## YZr2Ga, (110) film, about 8 Å thick (on the ordered crystal's own axes)
rev-vdW-DF2 results
workfunction: 3.36 eV

## hexagonal AgIn3Pt2Y3(10-10) (space group P-62m), 13.3 Å film
WC results
workfunction: 3.50 eV

## trigonal nickel monoaluminide(11-20) (space group P3m1), 5.4 Å film
PBEsol results
workfunction: 4.39 eV
lab value: NiAl (CsCl structure (B2), Pm-3m): work function = 4.81 eV ((110) face, photoemission low-energy cutoff)

## PtTi4Zn, (101) thin film, about 9 Å thick, with Nb for the outermost Ti
HSE03 results
workfunction: 3.58 eV